First-principles data

Calculations on Hf2SnSiO8 [I-4m2] (+3% biaxial strain in the (001) plane) with HSE06@PBE yield a theoretical energy band gap of 5.0 eV.

Calculations on Rh3Pt [No. 44] with PBE yield a theoretical energy band gap of 0.0 eV.

When GeS0.25Se0.75 (alloy, Pnma) is measured, the band gap is 1.27 eV (nanostructure, diffuse reflectance). Calculations on ordered GeS0.25Se0.75 [No. 6] (under uniaxial strain of +2% in the [100] direction) with PBEsol yield a theoretical energy band gap of 0.8 eV.

With LDA, we obtain for CH [P-3m1] (+4.5% shear strain between [11-20] and [1-100]) a theoretical energy band gap of 3.2 eV.

With WC, we obtain for ordered Hf0.5Zr0.5S2 [No. 10] (+2% (100) biaxial strain) a theoretical energy band gap of 0.7 eV.

With LDA, we obtain for ordered Ge0.5Si0.5O2 [No. 14] (+2.4% (010) biaxial strain) a theoretical energy band gap of 2.0 eV.

Calculations on Li8SiGeO8 [Amm2] (+1% uniaxial strain along [010], other dimensions held) with HSE06 yield a theoretical energy band gap of 6.2 eV.

With HSE06@PBE, we obtain for a 2D slab of MoSTe (uniaxial Δa/a0 = +1%, with a the shortest lattice vector) a theoretical energy band gap of 1.5 eV.